Computed values

## PbSn2Se3 in P-3m1, -4.5% uniaxial strain along [0001], other dimensions held
SevenNet-l3i5 (machine-learned potential) results
lowest zone-centre optic mode frequency (negative when imaginary): 34.00 cm⁻¹

## zinc-blende CdTe in F-43m, +0.75% (001) biaxial strain
r²SCAN results
lowest zone-centre optic mode frequency (negative when imaginary): 135.0 cm⁻¹

## wurtzite SiC
GGA-PBE results
lowest zone-centre optic mode frequency (negative when imaginary): 257.2 cm⁻¹
mean clamped-ion dielectric constant: 7.078
static refractive index n(0) averaged over directions: 2.660
birefringence (ne − no): 0.069
experiment: electronic permittivity 6.51 (in the basal plane, long-wavelength limit of Cauchy fit to measured indices), refractive index 2.6686 (2H, at 500 nm); SiC (α (4H or 6H)): size of the birefringence 0.043 (single crystal, at 589 nm)

## RuBi2FeO6 in R3
PET-OMat-S (machine-learned potential) results
lowest zone-centre optic mode frequency (negative when imaginary): 84.34 cm⁻¹

## ordered Ga0.25Al0.75N in Pm, +2% (010) biaxial strain
GGA-PBEsol results
lowest zone-centre optic mode frequency (negative when imaginary): 168.5 cm⁻¹
mean clamped-ion dielectric constant: 4.950
static refractive index n(0) averaged over directions: 2.225

## ordered Mo0.75W0.25S2 in Imm2
MACE-MPA-0+D3(BJ) (machine-learned potential) results
lowest zone-centre optic mode frequency (negative when imaginary): 22.52 cm⁻¹

## Zn2NBr in Pnma
MACE-MPA-0+D3(BJ) (machine-learned potential) results
lowest zone-centre optic mode frequency (negative when imaginary): -41.75 cm⁻¹

## HfTaAl2 in P3m1
PET-MAD-S 1.6 (machine-learned potential) results
lowest zone-centre optic mode frequency (negative when imaginary): 14.69 cm⁻¹

## cubic SrF2 in Fm-3m
GGA-PBE results
lowest zone-centre optic mode frequency (negative when imaginary): 198.9 cm⁻¹
mean clamped-ion dielectric constant: 2.216
experiment: electronic permittivity 2.07 (fluorite)

## ordered CdSe0.5Te0.5 in R3m
GGA-PBEsol results
lowest zone-centre optic mode frequency (negative when imaginary): 30.44 cm⁻¹

## Sc2InN3 in Immm, at 4 GPa
GGA-PBE results
lowest zone-centre optic mode frequency (negative when imaginary): 136.1 cm⁻¹
mean clamped-ion dielectric constant: 9.447
static refractive index n(0) averaged over directions: 3.074

## CsAu3Se2 in P-3m1
GGA-PBEsol results
lowest zone-centre optic mode frequency (negative when imaginary): 35.48 cm⁻¹
mean clamped-ion dielectric constant: 6.808
static refractive index n(0) averaged over directions: 2.609